{"compound": "TiTa", "space_group": "Cmmm", "system": "(100) surface, 9.7 Å film", "method": "PBE", "theoretical energy gap [eV]": 0.0}
{"compound": "orthorhombic barium dichloride", "space_group": "Pnma", "system": "(001) facet, thickness t = 14.0 Å", "method": "PBEsol", "theoretical energy gap [eV]": 5.1}
{"compound": "β-gallium monosulfide", "system": "sheet, 1 ML", "method": "PBE0@PBE", "theoretical energy gap [eV]": 4.0, "experimental value": "GaS (hexagonal layered, P63/mmc): optical gap 3.02 eV (few layers, film, 2 layers, UV-visible absorption spectroscopy)"}
{"compound": "GeSnSi2O8", "space_group": "Pmmm", "method": "PW91", "theoretical energy gap [eV]": 1.8}
{"compound": "NbP (niobium monophosphide)", "space_group": "I4_1md", "system": "(110) facet, thickness t = 5.9 Å", "method": "PBE", "theoretical energy gap [eV]": 0.0, "experimental value": "bulk NbP (non-centrosymmetric tetragonal, I41md): band gap 0 eV (metallic, no gap)"}
{"compound": "YSc4N5", "space_group": "Immm", "system": "(010) facet, thickness t = 9.2 Å", "method": "BLYP", "theoretical energy gap [eV]": 0.2}
{"compound": "PdNiGeSi", "space_group": "Pmn2_1", "system": "(100) facet, thickness t = 10.0 Å", "method": "PBEsol", "theoretical energy gap [eV]": 0.0}
{"compound": "MnCo2Pd", "space_group": "P4mm", "system": "(110) facet, thickness t = 7.8 Å", "method": "r2SCAN", "theoretical energy gap [eV]": 0.0}
{"compound": "GeSi3", "space_group": "P3m1", "system": "(11-20) facet, 15.6 Å layer with hydrogen surface passivation", "method": "PBE0@PBE", "theoretical energy gap [eV]": 2.1}
{"compound": "zinc-blende cadmium(II) telluride", "space_group": "F-43m", "method": "vdW-DF-C09", "theoretical energy gap [eV]": 0.7, "experimental value": "band gap 1.4 eV (p-type electrode)"}
{"compound": "SnSiO4", "space_group": "Cmmm", "method": "HSE06", "theoretical energy gap [eV]": 3.6}
{"compound": "YScN2", "space_group": "P4/mmm", "system": "(110) facet, thickness t = 7.0 Å", "method": "HSE06", "theoretical energy gap [eV]": 1.1}
{"compound": "w-BN", "space_group": "P63mc", "system": "(10-10) surface, 4.4 Å film", "method": "HSE06@PBE", "theoretical energy gap [eV]": 5.5, "experimental value": "bulk BN (hexagonal, P63/mmc): band gap 5.9 eV"}
{"compound": "CaF2 (calcium difluoride)", "space_group": "Pmc2_1", "system": "(010) facet, thickness t = 12.5 Å", "method": "HSE06@PBE", "theoretical energy gap [eV]": 8.0, "experimental value": "bulk CaF2 (Fm-3m): band gap 12.6 eV"}
{"compound": "Ge4SSe3", "space_group": "Pmc2_1", "method": "HSE06@PBE", "theoretical energy gap [eV]": 1.2, "experimental value": "GeS0.25Se0.75 (alloy, Pnma): band gap 1.27 eV (nanostructure, diffuse reflectance)"}
{"compound": "TaTiRu2", "space_group": "Pmma", "system": "(100) facet, thickness t = 8.8 Å", "method": "PBEsol", "theoretical energy gap [eV]": 0.0}